Computed values

Task: estimate the PET-OMat-S (machine-learned potential) result for MnPt6In (space group P4/mmm).
Answer: atomic volume 15.8 Å^3/atom

Q: What does MACE-MPA-0 (machine-learned potential) give for Mo2In2C (space group P6_3/mmc, hexagonal) (-1% biaxial strain parallel to (0001))?
A: The atomic volume is 16.3 Å^3/atom.

Task: estimate the PET-OMAD-S+D3(BJ) (machine-learned potential) result for Ga2SeTe2 (space group Imm2, orthorhombic) (+0.75% uniaxial strain parallel to [100]).
Answer: atomic volume 27.0 Å^3/atom

Task: estimate the optB86b-vdW result for HgTe (space group P6_3/mmc, hexagonal) (at 2 GPa).
Answer: atomic volume 33.1 Å^3/atom
Experimentally, HgTe (F-43m) at ambient pressure has a volume of 33.85 Å³/atom (diffraction).

Q: What does r2SCAN give for ordered Si0.375Ge0.625O2 (space group P1, triclinic) (at 6 GPa)?
A: The atomic volume is 11.7 Å^3/atom.

Q: What does r2SCAN give for Cu2Sn2P3Sb (space group C2, monoclinic)?
A: The atomic volume is 22.9 Å^3/atom.

Task: estimate the r2SCAN result for TiRu3Al5 (space group Imm2, orthorhombic) (at 5 GPa).
Answer: atomic volume 16.2 Å^3/atom

Q: What does r2SCAN give for InAl5As3P3 (space group P3m1, trigonal) (at 3 GPa)?
A: The atomic volume is 21.7 Å^3/atom.

Q: What does HSE12s give for ordered Ir3In0.5Al0.5 (space group P4/mmm, tetragonal)?
A: The atomic volume is 14.5 Å^3/atom.

Task: estimate the PBEsol result for WAu3 (space group P6_3/mmc, hexagonal).
Answer: atomic volume 16.7 Å^3/atom

Task: estimate the PET-OMat-S (machine-learned potential) result for cubic KTaO3.
Answer: atomic volume 13.1 Å^3/atom
Experiment gives KTaO3 (Pm-3m) a volume of 12.69 Å³/atom (298 K, diffraction).

Q: What does MACE-MPA-0+D3(BJ) (machine-learned potential) give for ordered GaTe0.5Se0.5 (space group P-3m1, trigonal) (ordered, space group P-3m1, 0% unlike pairs)?
A: The atomic volume is 27.0 Å^3/atom.